First-principles data

formula	symmetry	system	method	remark	result	experimental value
V3MoO8	Cm	-	HSE06 hybrid DFT	-	net magnetization 0.42 μB per atom	-
matlockite-type BaFBr	P4/nmm	neutral barium monovacancy (VBa), 24-atom cell, from the pure elements	DFT (PBEsol)	-	formation energy E_f 10.11 eV	-
ZrOSe	P4/nmm	(100) surface plane, 9.1 Å film	DFT (PBE)	-	E_vac − E_CBM 4.13 eV	-
ZrPtGe2	Pmn21	(100) surface, 8.1 Å film	DFT (PBEsol)	-	surface energy σ 1.37 J m⁻²	-
gamma-GaSe	R3m	-	PBE+D4	-	calculated smallest direct gap 0.735 eV	band gap = 2.01 eV (295 K, photoluminescence peak)
SiC	Pmm2	hydrogen-for-carbon substitution (HC) (next to 4 C), under +2.4% of biaxial strain in the (010) plane, 1 in 16	GFN1-xTB (tight binding)	-	density of states within about 0.4 eV of the Fermi energy 0.277 states/eV per atom	-
CSi3	R3m	-	r2SCAN meta-GGA	-	E_f 0.28 eV per atom	-
SbAsN2	-	sheet	PET-OMat-S (machine-learned potential)	-	E_mix (reference: AsN and SbN sheets of the same type) -2.263 meV/atom	-
In2S3	R-3c	(0001) surface plane, 8.8 Å film	PBE0@PBE	-	VBM depth below vacuum 7.84 eV	-
orthorhombic PtSi	-	(010) surface plane, 3.6 Å film	DFT (PBE)	-	surface energy σ 1.08 J m⁻²	-
Ge2CO2	I-4m2	-	rSCAN	-	calculated bandgap 1.88 eV	-
BaSrF2Cl2	Imma	-	DFT (PBE)	-	average ε_∞ 2.886; directionally averaged long-wavelength refractive index 1.699	-
beta-brass (ZnCu)	Pm-3m	(110) surface plane, 10.3 Å film	DFT (PBEsol)	-	mean NN distance 2.499 Å; geometric slab thickness excluding atomic radii 8.422 Å; shortest interatomic contact 2.478 Å	-
Al3Ru2	-	(001) thin film, about 7 Å thick	DFT (PBEsol)	-	lattice parameter a 3.073 Å; mean NN distance 2.515 Å; vertical height h between the lowest and highest atoms 5.442 Å	-
ReNCl4	I4	neutral chlorine on the nitrogen site (ClN), 24-atom cell, from the pure elements	DFT-LDA	-	formation energy E_f -0.35 eV	-
HfZr3N4	Pm-3m	O substituting for N (next to 6 Zr), 1 in 16	r2SCAN meta-GGA	doubtful: it includes the strain energy of another functional's geometry	substitutional energy -1.45 eV	-